DFT results

MACE-MPA-0 (machine-learned potential) gives HfWCAl [R3m] a volume of 15.0 Å³/atom.
As measured, unstrained K2NaGaAs2 (Ibam) has a volume of 27.31 Å³/atom (diffraction). PET-OMat-S (machine-learned potential) gives orthorhombic K2NaGaAs2 [Ibam] (-2% equibiaxial strain in (001)) a volume of 27.6 Å³/atom.
Experimentally, PbS (Fm-3m) at ambient pressure has a volume of 26.06 Å³/atom (250 K, diffraction). DFT-PBEsol gives rock-salt PbS [Fm-3m] (at 2 GPa) a volume of 24.9 Å³/atom.
GFN1-xTB (tight binding) predicts that trigonal Si3C [P3m1] has a volume of 16.3 Å³/atom.
PET-OMat-S (machine-learned potential) gives trigonal Zn3S2Se [P3m1] a volume of 21.3 Å³/atom.
PET-OMat-S (machine-learned potential) gives trigonal Pb2SiGe3 [P3m1] (+3% equibiaxial strain in (0001)) a volume of 30.7 Å³/atom.
In the lab, unstrained Ba2LaNbO6 (C2/m) shows a volume of 15.61 Å³/atom (300 K, diffraction). PET-MAD-S 1.6 (machine-learned potential) predicts that monoclinic Ba2LaNbO6 [C2/m] (+1% equibiaxial strain in (100)) has a volume of 16.4 Å³/atom.
PET-OMat-S (machine-learned potential) predicts that HfSnO4 [I41/amd] has a volume of 13.2 Å³/atom.
DFT-PBE predicts that rhombohedral ZrTa4C5 [R-3m] (at p = 10 GPa) has a volume of 11.2 Å³/atom.
LAK predicts that CuAu-ordered InGaSb2 [P-4m2] has a volume of 34.1 Å³/atom.
DFT-PBEsol gives rhombohedral Pb2ZrTiO6 [R3m] a volume of 13.3 Å³/atom.
GFN1-xTB (tight binding) predicts that NbWS2Se2 [P-6m2] (+3% uniaxial strain along [0001]) has a volume of 17.8 Å³/atom.
SevenNet-0 (machine-learned potential) gives hexagonal Ru9Rh [P-6m2] (-3% equibiaxial strain in (0001)) a volume of 13.9 Å³/atom.
DFT-PBE gives Cd8S3Se5 [C2/m] a volume of 22.4 Å³/atom.
GFN1-xTB (tight binding) gives orthorhombic GeSi5 [Pmma] a volume of 22.4 Å³/atom.
DFT-r2SCAN predicts that trigonal HgZn2STe2 [P3m1] has a volume of 27.5 Å³/atom.